Simulation summary

Compound  Space group  System  Method  Volume [Å³/atom]  experiment
Hf$_{8}$Zn  I4/mmm, #139  -  PBEsol  20.6  -
C4H6O2S2  P-1  at 1.5 GPa  r2SCAN+rVV10  9.5  C4H6O2S2 (P-1) at ambient pressure: volume 10.92 Å³/atom (153 K, diffraction)
C$_{20}$H$_{28}$Br$_{2}$O$_{4}$  P2$_{1}$/c, #14  -  rVV10  9.4  volume 9.72 Å³/atom (100 K, diffraction)
CdGa4Sb4Se  R3m  -1.6% biaxial strain in the (0001) plane  r2SCAN  28.2  -